We ran HISS on Ti2CoNiSi2 (space group R3m) and found that its V/N is 14.2 Å³/atom.
We ran r²SCAN on PbHg2STe2 (space group Imm2) and found that its V/N is 35.6 Å³/atom.
We ran PBEsol on Au2In2Sb (space group P3m1) (at a pressure of 2 GPa) and found that its V/N is 23.2 Å³/atom.
We ran HSE06 on SrTa2O6 (space group C2/m) and found that its V/N is 14.8 Å³/atom. As measured, SrTa2O6 (Pnma) has a volume of 13.12 Å³/atom (diffraction).